Simulation summary

Compound, Symmetry, System, Theory, Remark, Result, measured
trigonal Mo1 Pt3 Si5, P3m1, -, PET-OMat-S (machine-learned potential), without LO-TO splitting, highest zone-center phonon frequency 364 cm⁻¹, -
USbAsO6, -, "sheet, +3% biaxial strain in its plane", DFT-HSE06, -, "calculated smallest direct gap 3.686 eV; mean in-plane stress, positive in tension 1.546 N/m", -
trigonal Au7 Zn2, P-31m, -, DFT-r2SCAN, -, formation energy -0.09 eV per atom, -
monoclinic C5H8NO3PS, P21/c, at 4.5 GPa, rVV10, without LO-TO splitting, highest zone-center phonon frequency 3174 cm⁻¹, -
TaNb3S8, Imm2, -, r²SCAN+D3(BJ), -, density of states within about 0.4 eV of the Fermi level 0.645 states/eV per atom, -
Ag2LiSbTe4, I-42m, -, DFT-r2SCAN, -, calculated band gap 0.21 eV, -
orthorhombic Ir10 Ta1 Ti1, Pmmm, -2% (001) biaxial strain, DFT-r2SCAN, -, volume 14.2 Å³ per atom, -
monoclinic ordered CsK0.5Rb0.5Se3, Cm, -, DFT-PBEsol, -, lowest optical phonon at the zone centre (negative if imaginary) 30.49 cm⁻¹, -
rhombohedral ordered PbS0.25Te0.75, R-3m, -1.5% (0001) biaxial strain, PET-MAD-S 1.6 (machine-learned potential), -, volume 32.4 Å³ per atom, -
hexagonal C1 Nb1, P63/mmc, -, MEAM (force field), -, volume 11.9 Å³ per atom, C1 Nb1 (Fm-3m): volume 11.16 Å³/atom (diffraction)
Zn3Al2S5Se, R3, +1% biaxial strain in the (0001) plane, revPBE0, -, calculated band gap 4.08 eV, -
rhombohedral Co2 Ir2 Ru3, R-3m, -, rMS-RPBEl, -, density of states within about 0.2 eV of the Fermi level 1.111 states/eV per atom; spin polarisation near the Fermi level -18.76 %; largest spin moment on one atom 1.778 μB, -
cubic Ge1 Mg2 S4, Fd-3m, -, DFT-PBEsol, doubtful: the gap is so narrow that the bands may be inverted, hole mass (harmonic mean over directions) 0.225 m_e, -
Ni4SiGe3, Pm, "+3% biaxial strain in the (010) plane, other dimensions held", DFT-r2SCAN, -, "density of states within about 0.2 eV of the Fermi level 0.302 states/eV per atom; mean in-plane stress, positive in tension 8.737 GPa", -
orthorhombic Nb11 Ti1, Cmmm, under uniaxial strain of -3% in the [100] direction, DFT-HSE06, -, calculated band gap 0.00 eV, -
trigonal Hf1 S4 Se6 Sn4, P3m1, -, HSE06+D3, -, density 5.524 g/cm³; mean distance to the nearest neighbour 2.622 Å; lattice constant a 3.735 Å; lattice constant c 31.23 Å; mean distance from the Hf site to its 6 nearest neighbours 2.610 Å, -
tetragonal Fe1 Ge1 Ni6, P4/mmm, under uniaxial strain of -0.8% in the [001] direction, DFT-PBEsol, -, mean transverse strain 0.301 %, -
rhombohedral Ca3 Nb2 O8, R-3m, -, MACE-MPA-0 (machine-learned potential), -, lowest optical phonon at the zone centre (negative if imaginary) -54.10 cm⁻¹, -
tetragonal Ba1 Cu2 F2 Pb1 Se2, P4mm, -, DFT-r2SCAN, doubtful, hole mass (harmonic mean over directions) 1.222 m_e, -
In3NP2, P3m1, -, SevenNet-l3i5 (machine-learned potential), -, formation energy 0.00 eV per atom, -
CdSiN2, R-3m, on the lattice of CdCN2, DFT-PBEsol, -, elastic constant C44 -60.56 GPa, -
monoclinic Ag2 Ga1 Sb1 Te4, C2, -, PET-OMat-S (machine-learned potential), -, formation energy -0.13 eV per atom, -
tetragonal Li5 P1 Se1, P4/mmm, -, MACE-MPA-0 (machine-learned potential), -, shear modulus (Hill average) 30.95 GPa; Young's modulus (Hill average) 74.50 GPa; elastic constant C11 94.27 GPa; elastic constant C12 1.24 GPa; elastic constant C13 30.22 GPa; elastic constant C33 65.01 GPa, -
hexagonal C2 Pb1 Si1 Ti4, P-6m2, -, DFT-r2SCAN, -, elastic constant C33 286.6 GPa; elastic constant C44 101.8 GPa; Poisson's ratio (Hill average) 0.222; longitudinal speed of sound in a polycrystal 6.617 km/s; transverse speed of sound in a polycrystal 3.954 km/s; elastic Debye temperature 538.0 K, -
trigonal ordered W0.5Mo0.5S0.25Se1.75, P3m1, "+1.5% biaxial strain parallel to (0001), zero out-of-plane strain", DFT-PBEsol, doubtful: the gap is so narrow that the bands may be inverted, mean electron effective mass 0.65 electron masses, -
CrPt5, Pm, -, HSE03, -, volume 15.2 Å³ per atom, -
Mg3Be2Se4Te, R3m, -, DFT-PBEsol, -, mean electron effective mass 0.19 electron masses, -
tetragonal Au4 Hf1 Mg3, P4/mmm, -, DFT-PBEsol, -, formation energy -0.57 eV per atom, -
tetragonal Co2 Sn1 Ti1, P4/mmm, -, DFT-PBEsol, -, lowest optical phonon at the zone centre (negative if imaginary) 137.9 cm⁻¹, -
tetragonal In1 N1 Sc2 Y1, P4/mmm, -1.5% (100) biaxial strain, OFR2, -, "density of states within about 0.2 eV of the Fermi level 0.456 states/eV per atom; energy relative to the unstrained cell 6.713 meV/atom; mean in-plane stress, positive in tension -3.707 GPa", -
NiFe, Pm-3m, -, mBEEF, doubtful, mean Fermi velocity 3.117 10⁵ m/s, -
C5N4, R3c, -, rev-vdW-DF2, -, bulk modulus 10 GPa, bulk modulus 4.4 GPa (equation of state under compression)